{"compound": "2H-SnS2", "space_group": "P-3m1", "method": "r2SCAN+rVV10", "mean atomic volume [Å³ per atom]": 23}
{"compound": "ordered HgS0.6Te0.4", "space_group": "Imm2, No. 44", "method": "DFT (r2SCAN)", "mean atomic volume [Å³ per atom]": 29}
{"compound": "Al2Cu", "space_group": "C2/c, No. 15", "method": "OFR2", "mean atomic volume [Å³ per atom]": 14, "expt.": "Al2Cu (I4/mcm): volume = 14.96 Å³/atom (diffraction)"}
{"compound": "ZrGeO4", "space_group": "I4_1/a, No. 88", "system": "(001) biaxial strain, ε = +1.5%", "method": "PET-MAD-S 1.6 (machine-learned potential)", "mean atomic volume [Å³ per atom]": 11, "expt.": "unstrained ZrGeO4 (I41/a): volume = 10.41 Å³/atom (diffraction)"}
{"compound": "CrCu3Te3Se", "space_group": "R3m, No. 160", "method": "DFT (PBEsol)", "mean atomic volume [Å³ per atom]": 24}
{"compound": "Ba2Ir", "space_group": "P6_3mc, No. 186", "method": "PET-OMat-S (machine-learned potential)", "mean atomic volume [Å³ per atom]": 44}
{"compound": "BeO", "space_group": "P6_3/m, No. 176", "method": "DFT (PBEsol)", "mean atomic volume [Å³ per atom]": 8, "expt.": "BeO (P63mc): volume = 6.90 Å³/atom (diffraction)"}
{"compound": "ordered Mg0.25Cd0.75Te0.5S0.5", "space_group": "Fmm2, No. 42", "method": "hybrid DFT (HSE06)", "mean atomic volume [Å³ per atom]": 29}